First-principles data

* InAu2Sb in R-3m, +0.8% uniaxial strain along [1-100]: DFT-r2SCAN calculated band gap 0.00 eV
* RbIBr₂ (rubidium dibromoiodide) in P6₃/mmc, hexagonal: DFT-HSE06 calculated band gap 3.11 eV
* TiPt₂S₂Se₄ in P3m1, trigonal: HISS calculated band gap 0.65 eV
* CuAlBr₄ (copper(I) tetrabromoaluminate) in I-4, tetragonal: DFT-r2SCAN calculated band gap 2.90 eV [measured: CuAlBr4 (P-42c): optical gap = 4.39 eV (powder, diffuse reflectance onset)]
* AlB2-type chromium diboride, +1.5% biaxial strain in the (11-20) plane: vdW-DF2 calculated band gap 0.00 eV [measured: unstrained CrB2 (P6/mmm): band gap = 0 eV (a metal, no gap)]
* Zr4GaGeC2 in P-6m2: HSE03 calculated band gap 0.00 eV
* Hf₂TiSe₄S₂ in C2/m, monoclinic: rev-vdW-DF2 (remark: doubtful: the gap is so narrow that the bands may be crossed or inverted) calculated band gap 0.13 eV
* LaNiN₂ in P4/mmm, tetragonal: DFT-HSE06 calculated band gap 0.00 eV
* TaNb2V2 in Cmcm: DFT-r2SCAN calculated band gap 0.00 eV
* TeSe3O in P1, +1% biaxial strain in the (010) plane: DFT-HSE06 calculated band gap 2.09 eV
* BaCaTe₂ in P4/mmm, tetragonal: DFT-r2SCAN calculated band gap 1.97 eV
* Y₄InAl in P-6m2, hexagonal, on the lattice of Sc4InAl: r²SCAN+SOC calculated band gap 0.00 eV
* Cd₂La₂Sb₂N in I4/mmm, tetragonal, on the lattice of Mg2La2Sb2N: DFT-HSE06 calculated band gap 0.00 eV
* OsO₂ (osmium dioxide) in Pa-3, cubic: DFT-PBEsol calculated band gap 0.00 eV
* GaBP2 in R3m, +0.5% biaxial strain in the (10-10) plane: DFT (LDA) calculated band gap 0.22 eV
* CaMgRh₂O₂ in Fmmm, orthorhombic: DFT-HSE06 calculated band gap 0.00 eV